We ran hybrid DFT (HSE06) on MgAs$_{2}$Br$_{2}$ (#164) and found that its calculated electronic band gap is 1.98 eV.

We ran DFT (PBE) on Mg$_{2}$Si (#189) and found that its calculated electronic band gap is 0.00 eV. Measurements on Mg2Si (Fm-3m) find a band gap of 0.77 eV (extrapolated to 0 K).

We ran hybrid DFT (HSE06) on AuYSe$_{2}$ (#58) and found that its calculated electronic band gap is 1.77 eV.

We ran hybrid DFT (HSE06) on NaBC (R3m) and found that its calculated electronic band gap is 0.86 eV.

When SiO$_{2}$ (#36) is calculated with DD-r2SCANH, the calculated electronic band gap is 11.09 eV. In experiments on SiO2 (phase not stated), the band gap is 9.0 eV (indirect).

We ran hybrid DFT (HSE06) on PdCl$_{3}$ (#71) and found that its calculated electronic band gap is 0.21 eV.

When AuKRb$_{2}$Se$_{2}$ (#160) is calculated with hybrid DFT (HSE06), the calculated electronic band gap is 2.83 eV.

When Ta5S2 (I4/mmm) (no spin) is calculated with r2SCAN+rVV10, the calculated electronic band gap is 0.00 eV.